With r²SCAN+D3(BJ), we obtain for Cu6InSn in P4/mmm (1 + 1 superlattice) a mean density of states in a window of roughly ±0.4 eV centred on E$_{F}$ of 0.268 states/eV per atom.
With AK13, we obtain for MoWN4 in P-6m2 (1 + 1 superlattice) an average electron effective mass of 0.94 m₀.
Calculations on Ga$_{3}$RhCoMg$_{2}$ in P2/m (2:2 superlattice) with PET-OMat-S (machine-learned potential) yield an arithmetic mean of the Voigt and Reuss shear moduli of 36.01 GPa, a Hill-averaged Young's modulus of 94.08 GPa, a ν$_{H}$ of 0.306, a longitudinal wave velocity of the polycrystalline aggregate of 4.614 km s⁻¹, a polycrystalline shear wave velocity of 2.437 km s⁻¹ and a θ$_{D}$ from the mean sound velocity of 319.1 K.
Calculations on Zr8FeNiCo2 in P422 (1 + 1 superlattice) with EAM (force field) (remark: doubtful: it relaxed to a cell whose proportions differ from the given one's by over 8%) yield a bulk modulus B of 128 GPa.
With LDA, we obtain for Pb2Mg2Sn2Te3Se3 in Pc (2 + 2 superlattice) a theoretical bandgap of 0.3 eV.
With PBEsol+DMFT, we obtain for D03-ordered AlFe$_{3}$ a largest local d moment surviving at long times in the paramagnet of 2.210 μ_B and a largest instantaneous d-shell moment m$_{inst}$ of 2.538 μ_B.
With r2SCAN, we obtain for Ni$_{4}$W in Immm a formation energy of 0.0 eV/atom.
Calculations on CuIrZr$_{4}$ in P4/mmm with HSE06 yield a theoretical bandgap of 0.0 eV.
Calculations on CaCo2Ga2 in Fddd with r²SCAN+rVV10 yield a volume of 17 Å^3/atom.
With PBEsol, we obtain for CdSiO$_{3}$ in Pm$\bar{3}$m a volume of 9 Å^3/atom. As measured, CdSiO3 (P21/c) has a volume of 12.62 Å³/atom (293 K, diffraction).
With HSE06, we obtain for Mg$_{2}$CaSe$_{3}$ in P$\bar{3}$m1 a direction-averaged hole mass m$_{h}$ (harmonic mean) of 0.398 m₀.
With HSEsol, we obtain for ordered HfI$_{2.5}$Br$_{0.5}$ in Amm2 a theoretical bandgap of 0.0 eV.
With PBE0, we obtain for MnCaO$_{2}$ in P4/mmm (1:1 superlattice) (remark: not the ground state) a maximum local spin moment of 4.594 μ_B.
With WC, we obtain for ZnHfO3 in R3c a theoretical bandgap of 3.5 eV.
Calculations on TaWCo8Cu2 in P-4m2 (1 + 1 superlattice) with r2SCAN (remark: doubtful: two programs disagree under PBEsol) yield an imaginary part of the refractive index at 589 nm of 3.870 and an imaginary part of the refractive index at 193 nm of 2.358.
With PBEsol, we obtain for MgGeSbAs in I212121 (1 + 1 superlattice) a volume of 28 Å^3/atom.
Calculations on a two-dimensional (2D) nanosheet of SnMgSi$_{2}$O$_{6}$ (parallel-stacked bilayer, Sn on top of Si) with rev-vdW-DF2 (remark: doubtful) yield an electron affinity of 1.6 eV.
Calculations on SmCoGe in P4/nmm with LDA yield a mean density of states in a window of roughly ±0.4 eV centred on E$_{F}$ of 3.340 states/eV per atom, a spin polarisation near the Fermi level of 78.16 % and a maximum local spin moment of 5.583 μ_B.
Calculations on In$_{2}$NiAg in P$\bar{6}$m2 with MACE-MPA-0 (machine-learned potential) yield a formation energy of 0.1 eV/atom.
With LDA, we obtain for ReTe$_{2}$ in P6$_{3}$/mmc a mean density of states in a window of roughly ±0.4 eV centred on E$_{F}$ of 0.757 states/eV per atom.
With MACE-MPA-0 (machine-learned potential), we obtain for Cu$_{6}$PtPdMg$_{4}$ in R$\bar{3}$m (2:2 superlattice) a volume of 15 Å^3/atom.
Calculations on MoNb$_{2}$ZrS$_{8}$ in Cm with rev-vdW-DF2 yield a formation energy of -1.2 eV/atom.
With r2SCAN, we obtain for ordered AlSb$_{0.5}$As$_{0.5}$ in P$\bar{3}$m1 (2:2 superlattice) a θ$_{D}$ from the mean sound velocity of 289.5 K.
Calculations on Ta4VWMn2 in P4/mmm (1 + 1 superlattice) with PBEsol yield a formation energy of -0.1 eV/atom.